Calculated properties

GaRh2V (Fm-3m); RPA@PBEsol (remark: doubtful: it includes the strain energy of another functional's geometry); formation enthalpy: -0.6 eV atom⁻¹
CdAu2GeSeSTe2 (Cm); HSE06 hybrid DFT; theoretical minimum vertical band gap: 0.697 eV
Al2Sc3N5 (C2/m); PET-MAD-S 1.6 (machine-learned potential); formation enthalpy: -1.8 eV atom⁻¹
La2PtAl3 (R-3m); HSEsol; density of states N(E) averaged over approximately EF ± 0.2 eV: 0.428 states/eV per atom
MoYN3 (Cmcm); SevenNet-l3i5 (machine-learned potential); isotropic shear modulus μ (Hill approximation): 44.11 GPa; E_Hill: 116.2 GPa; Hill-averaged Poisson ratio: 0.317; longitudinal sound speed in the polycrystalline material: 5.484 km/s; polycrystalline transverse sound velocity: 2.837 km/s; Debye temperature from elastic constants: 394.7 K
Ga2Cr5Hf (P-4m2); DFT-LDA; formation enthalpy: 0.0 eV atom⁻¹
SnGe3Si6 (Imm2), +1.5% isotropic strain within the (100) plane; BEEF-vdW (remark: without LO-TO splitting); top zone-centre optical mode: 457 cm^-1
Zr2P2O (C2/m), -1% isotropic strain within the (100) plane; DFT (PBEsol) (remark: without LO-TO splitting); top zone-centre optical mode: 599 cm^-1
YOs2GeAs (I4mm); r2SCAN meta-GGA; density of states N(E) averaged over approximately EF ± 0.2 eV: 0.357 states/eV per atom
AlNiRuMn (F-43m), uniaxially strained by +1.5% along [001]; SevenNet-0 (machine-learned potential) (remark: without LO-TO splitting); top zone-centre optical mode: 285 cm^-1
SnCrCd (P4/nmm); rVV10; bulk modulus B0: 57 GPa
GaMnGe (P4/nmm); HISS; magnetic moment: 1.4 μB/atom [experiment: saturation moment per atom 0.5533 μB (4.2 K, saturation magnetization)]